Calculated properties

Task: estimate the PBE+U result for Li2O8TeV3 (space group P63mc, no. 186).
Answer: formation energy -2.25 eV per atom

Q: What does MACE-MPA-0 (machine-learned potential) give for FeW (space group Cmmm, no. 65) (-3.6% biaxial strain in the (001) plane, other dimensions held)?
A: The energy relative to the unstrained cell is 81.85 meV/atom and the mean in-plane stress, positive in tension is -31.18 GPa.

Q: What does PBE+D3(BJ) give for MoS4V (space group P-3m1, no. 164) (-1% uniaxial strain along [1-100])?
A: The net magnetic moment is 0.13 μB per atom.

Q: What does PBE+rVV10L give for ordered W0.5Mo0.5N (space group P-3m1, no. 164) (+3.6% biaxial strain in the (0001) plane)?
A: The volume is 10.6 Å³ per atom.

Task: estimate the DFT (LDA) result for CuLa4LiO8 (space group Cmmm, no. 65) (+1.6% uniaxial strain along [100]).
Answer: longest distance from Cu to its first shell of neighbours 1.799 Å and mean transverse strain -0.456 %

Task: estimate the SevenNet-l3i5 (machine-learned potential) result for Co6Ge5SiTi (space group P6mm, no. 183) (+0.75% uniaxial strain along [0001]).
Answer: volume 12.8 Å³ per atom

Q: What does DFT-PBEsol give for Ag2Cu2TeO6 (space group C2/m)?
A: The density is 6.181 g/cm³, the mean distance to the nearest neighbour is 1.986 Å, the lattice constant a is 5.600 Å, the lattice constant b is 8.798 Å, the lattice constant c is 6.184 Å and the β of the conventional cell is 92.71 °.

Task: estimate the HSE06+D3(BJ) result for ordered Ge0.5Si2.5N4 (space group Pm, no. 6) (-3% biaxial strain in the (010) plane, other dimensions held).
Answer: calculated band gap 5.45 eV

Task: estimate the DFT-r2SCAN result for Cu4ScY3 (space group Im-3m, no. 229) (-3% biaxial strain in the (001) plane).
Answer: volume 19.2 Å³ per atom

Experiment gives AsLa (Fm-3m) at ambient pressure a volume of 28.72 Å³/atom (diffraction).
Q: What does DFT-PBEsol give for rock-salt AsLa (space group Fm-3m, no. 225) (at 2 GPa)?
A: The volume is 27.8 Å³ per atom.

Q: What does MACE-MPA-0 (machine-learned potential) give for Pb2BiAsO6 (space group P4/mmm)?
A: The volume is 15.1 Å³ per atom.

Q: What does DFT-PBEsol give for ScBi2FeO6 (space group R3) (remark: doubtful)?
A: The mean electron effective mass is 3.44 electron masses.

Task: estimate the PBE+U result for GdKNa3Pb6 (space group P63/mmc, no. 194).
Answer: largest spin moment on one atom 7.060 μB

Task: estimate the AM05 result for ordered Cd0.2Zn0.8O (space group I-4m2, no. 119).
Answer: calculated smallest direct gap 0.264 eV

Q: What does SevenNet-l3i5 (machine-learned potential) give for AlGaO3 (space group R3c, no. 161) (-1% uniaxial strain along [0001])?
A: The volume is 9.3 Å³ per atom.

Q: What does GW (G0W0 from PBE) give for Al2B3N5 (space group C2)?
A: The calculated band gap is 4.75 eV.

Task: estimate the DFT-PBE result for ordered Sr0.5Ca0.5Mo0.5W0.5O4 (space group I-4, no. 82) (+2% biaxial strain in the (001) plane).
Answer: lattice constant a 5.511 Å, lattice constant c 11.64 Å, density 5.030 g/cm³, mean distance to the nearest neighbour 1.921 Å, shortest distance from Sr to its first shell of neighbours 2.567 Å and longest distance from Sr to its first shell of neighbours 2.683 Å

In experiments on AlLiO2 (P41212), the volume is 10.52 Å³/atom (diffraction).
Task: estimate the PBEsol+U+D3 result for AlLiO2 (space group R-3m, no. 166).
Answer: volume 9.7 Å³ per atom

Q: What does DFT-PBEsol give for AuCdCuLa (space group F-43m, no. 216) (at 4 GPa)?
A: The density of states within about 0.2 eV of the Fermi level is 0.853 states/eV per atom and the mean Fermi velocity is 4.652 10⁵ m/s.

Task: estimate the MACE-MPA-0 (machine-learned potential) result for Al2AuBi2 (space group C2/c, no. 15) (-1% uniaxial strain along [001]).
Answer: energy relative to the unstrained cell 0.232 meV/atom and uniaxial stress, positive in tension -0.299 GPa

Q: What does PBE+D3 give for SSeSn (space group P2/m, no. 10) (+3% uniaxial strain along [001], other dimensions held)?
A: The lowest optical phonon at the zone centre (negative if imaginary) is 63.81 cm⁻¹.

Task: estimate the DFT-PBEsol result for Fe2NiRu (space group P4/mmm, no. 123) (+3% uniaxial strain along [001], other dimensions held).
Answer: net magnetic moment 1.39 μB per atom

Q: What does DFT-HSE06 give for Ba2SnPbO6 (space group I4/m)?
A: The calculated band gap is 1.34 eV.

Experiment gives unstrained CdO3Sn (Pnma) an optical gap of 3.0 eV (at an unstated temperature).
Q: What does PBE0@PBE give for CdO3Sn (space group R32, no. 155) (+3% biaxial strain in the (11-20) plane, other dimensions held)?
A: The calculated smallest direct gap is 2.355 eV.

Q: What does MS2 give for LaYLu2O6 (space group P4/mmm)?
A: The hole mass (harmonic mean over directions) is 0.872 m_e.

Task: estimate the PET-OMat-S (machine-learned potential) result for ordered Ta0.4Nb0.6N (space group P-6m2, no. 187) (-0.75% biaxial strain in the (0001) plane) (remark: without LO-TO splitting).
Answer: highest zone-center phonon frequency 655 cm⁻¹

Task: estimate the DFT (LDA) result for α-Ti (space group P63/mmc) (+1.5% uniaxial strain along [1-100]).
Answer: density of states within about 0.2 eV of the Fermi level 1.076 states/eV per atom, energy relative to the unstrained cell 1.022 meV/atom and uniaxial stress, positive in tension 1.328 GPa

Measurements on O2Zr (Pca21) find a volume of 11.28 Å³/atom (diffraction).
Task: estimate the DFT-PBEsol result for polar orthorhombic O2Zr.
Answer: volume 11.2 Å³ per atom

Q: What does r2SCAN+D3(BJ) give for Hf2TiS6 (space group C2/m)?
A: The lattice constant a is 18.45 Å, the lattice constant b is 3.556 Å, the lattice constant c is 5.802 Å, the density is 5.211 g/cm³, the mean distance to the nearest neighbour is 2.474 Å and the β of the conventional cell is 90.08 °.

Q: What does DFT-PBE give for ordered Hg0.5Zn0.5Se (space group P3m1, no. 156)?
A: The lowest optical phonon at the zone centre (negative if imaginary) is 31.47 cm⁻¹.

Task: estimate the DFT-PBEsol result for GdIn3 (space group Pm-3m) (remark: doubtful).
Answer: mean Fermi velocity 5.511 10⁵ m/s and spin polarisation near the Fermi level -11.62 %

Task: estimate the MACE-MPA-0 (machine-learned potential) result for C4Si3V (space group P3m1, no. 156).
Answer: formation energy -0.15 eV per atom